DFT results

GGA-PBEsol run on SnPb2Se3 [No. 71] finished: mean atomic volume = 28 Å3/atom
LDA run on B2 ScMg, -2% uniaxial strain along [110] finished: mean atomic volume = 21 Å3/atom
PET-MAD-S 1.6 (machine-learned potential) run on HgPdP4 [No. 7] finished: mean atomic volume = 18 Å3/atom
GGA-PBE run on Mo2W [No. 69], +0.75% biaxial strain in the (001) plane finished: mean atomic volume = 16 Å3/atom
vdW-DF2 run on WTaN2 [No. 25] finished: mean atomic volume = 11 Å3/atom
GGA-PBE run on AlH3 [R-3c], +2% uniaxial strain along [0001] finished: mean atomic volume = 9 Å3/atom [lab value: unstrained AlH3 (Pnnm): volume 9.52 Å³/atom (293 K, diffraction)]
PET-OMat-S (machine-learned potential) run on FePt2Ni [P4/mmm] finished: mean atomic volume = 14 Å3/atom
GGA-PBEsol run on SnSi3 [No. 156], +3.6% uniaxial strain along [1-100] finished: mean atomic volume = 24 Å3/atom
PET-OMAD-S (machine-learned potential) run on L10 ZnNi [No. 123] finished: mean atomic volume = 11 Å3/atom [lab value: volume 12.19 Å³/atom (diffraction)]
PBE+D3(BJ) run on rutile tin(IV) oxide [No. 136], +2% biaxial strain in the (001) plane finished: mean atomic volume = 13 Å3/atom [lab value: unstrained SnO2 (P42/mnm): volume 11.97 Å³/atom (diffraction)]
SevenNet-0 (machine-learned potential) run on Sr3HfTi2O9 [P4/mmm], at 4 GPa finished: mean atomic volume = 13 Å3/atom
GGA-PBEsol run on SnNiCu2 [No. 6], +1% uniaxial strain along [100] finished: mean atomic volume = 13 Å3/atom [lab value: unstrained SnNiCu2 (Fm-3m): volume 13.26 Å³/atom (diffraction)]
PBE+D3 run on Bi2TeI [No. 166], -1.2% biaxial strain in the (0001) plane finished: mean atomic volume = 38 Å3/atom
MACE-MPA-0 (machine-learned potential) run on Zr2HfSe6 [No. 164] (remark: doubtful: it relaxed to a cell whose proportions differ from the given one's by over 8%) finished: mean atomic volume = 24 Å3/atom
GFN1-xTB (tight binding) run on Ti4MoN5 [R-3m] finished: mean atomic volume = 10 Å3/atom
PET-OMAD-S (machine-learned potential) run on PbHg2P2 [No. 63] finished: mean atomic volume = 23 Å3/atom
LDA run on Hg2O [Pn-3m] finished: mean atomic volume = 22 Å3/atom
r²SCAN run on Hf3ZrO8 [No. 10] finished: mean atomic volume = 13 Å3/atom
GGA-PBEsol run on Al3As2Sb [No. 8] finished: mean atomic volume = 25 Å3/atom
GGA-PBEsol run on TaRuO4 [No. 14] finished: mean atomic volume = 10 Å3/atom
GGA-PBEsol run on MgZn2O3 [P3m1], at 12 GPa finished: mean atomic volume = 11 Å3/atom
GGA-PBE run on W2MoO9 [Cmmm] finished: mean atomic volume = 14 Å3/atom
LDA run on SnZrO4 [No. 164] finished: mean atomic volume = 13 Å3/atom
PET-OMAD-S (machine-learned potential) run on Zr2HfN3 [No. 187], +1% biaxial strain in the (0001) plane finished: mean atomic volume = 12 Å3/atom
PET-OMat-S (machine-learned potential) run on BaPtSi [P213] finished: mean atomic volume = 25 Å3/atom
SevenNet-0 (machine-learned potential) run on Ni2FeGe [No. 123], -1% biaxial strain in the (001) plane (remark: not the ground state) finished: mean atomic volume = 12 Å3/atom
GFN1-xTB (tight binding) run on dititanium carbide [No. 227] finished: mean atomic volume = 13 Å3/atom
r²SCAN run on ilmenite-type manganese metagermanate [No. 148], at 10 GPa finished: mean atomic volume = 10 Å3/atom [lab value: MnGeO3 (Pbca) at ambient pressure: volume 12.20 Å³/atom (diffraction)]
GGA-PBEsol run on carborundum [No. 5] finished: mean atomic volume = 11 Å3/atom [lab value: SiC (R3m): volume 10.33 Å³/atom (diffraction)]
LDA run on SnGeSe2 [No. 166], -0.75% uniaxial strain along [1-100] finished: mean atomic volume = 24 Å3/atom
revPBE run on TiHfN2F2 [No. 115] finished: mean atomic volume = 11 Å3/atom
rev-vdW-DF2 run on Mo2SSeTe2 [No. 187], P-6m2 order with 0% unlike pairs finished: mean atomic volume = 22 Å3/atom